1. TaFePbSrO6 in F-43m, No. 216: hybrid DFT (HSE06) (remark: not the ground state; without LO-TO splitting) ω_max(Γ) 864 cm-1
2. PtNi in R-3m, No. 166, under biaxial strain of +1.5% in the (10-10) plane: DFT (PBEsol) (remark: without LO-TO splitting) ω_max(Γ) 243 cm-1
3. silicon diselenide in Ibam, No. 72: SevenNet-l3i5+D3(BJ) (machine-learned potential) (remark: without LO-TO splitting) ω_max(Γ) 494 cm-1; vs experiment: highest zone-centre phonon = 515 cm⁻¹ (bulk chain structure of edge-sharing tetrahedra, Raman)
4. beta-tungsten monoboride, +2.4% strain along [010], no Poisson relaxation: DFT (PBEsol) (remark: without LO-TO splitting) ω_max(Γ) 678 cm-1
5. PbTa2 in I4/mmm, No. 139: DFT (r2SCAN) (remark: without LO-TO splitting) ω_max(Γ) 162 cm-1
6. SrRuNiO6 in P312: MACE-MPA-0 (machine-learned potential) (remark: without LO-TO splitting) ω_max(Γ) 631 cm-1
7. Cu2CaSiSe4 in I-42m, No. 121, at the lattice parameters of CaCu2SiS4: DFT (PBEsol) (remark: without LO-TO splitting) ω_max(Γ) 487 cm-1
8. sodium peroxide in P6_3/mmc, No. 194: DFT (PBEsol) (remark: without LO-TO splitting) ω_max(Γ) 789 cm-1; vs experiment: NaO (P-62m): highest zone-centre phonon = 793 cm⁻¹ (powder, Raman spectroscopy)